We ran PBEsol on monoclinic Zn3Hg2Se3Te2 [Cm] and found that its formation energy is -0.38 eV per atom.
We ran PBEsol on trigonal Sn4Ag3Co [P-3m1] and found that its volume is 20.7 Å³ per atom.
When tetragonal Mo2PbSrO8 [I-4] is calculated with HSE06, the calculated smallest direct gap is 4.736 eV.
When MnGe [Pm-3m] is calculated with r2SCAN+SOC, the net magnetic moment is 1.98 μB per atom. In experiments on MnGe (B20, P213), the saturation moment per atom is 0.95 μB (in a saturating field, 5 K, approximate; field-induced technical saturation above about 13 T, helimagnet, magnetization curves).
When L12 Fe3Ga [Pm-3m] (-1.5% uniaxial strain along [111]) is calculated with optPBE-vdW, the volume is 12.2 Å³ per atom. When unstrained Fe3Ga (Pm-3m) is measured, the volume is 12.67 Å³/atom (diffraction).
When Mn3Fe9NiPt2 [Cm] is calculated with PBEsol (remark: doubtful), the formation energy is 0.06 eV per atom.
When hexagonal WP [P63/mmc] is calculated with AM05, the volume is 14.1 Å³ per atom. Measurements on WP (Pnma) find a volume of 14.39 Å³/atom (diffraction).
We ran r2SCAN on tetragonal Al2Ti [I41/amd] and found that its volume is 15.7 Å³ per atom. Experiment gives Al2Ti (Cmmm) a volume of 16.09 Å³/atom (diffraction).
We ran PBEsol on tetragonal ordered In2.5Ga0.5Te4 [I-4] (at 0.5 GPa) and found that its volume is 31.0 Å³ per atom.
We ran r2SCAN on Zn7S3SeTe3 [R3m] and found that its formation energy is -0.41 eV per atom.
We ran RPA@PBEsol on tetragonal CoMn2Ge [P4/mmm] (remark: doubtful: it includes the strain energy of another functional's geometry) and found that its formation energy is -0.12 eV per atom.
We ran r2SCAN on hexagonal ZnAuPt2Ba4 [P-6m2] (+1.6% biaxial strain in the (11-20) plane) and found that its strain normal to the (11-20) plane is -1.259 %.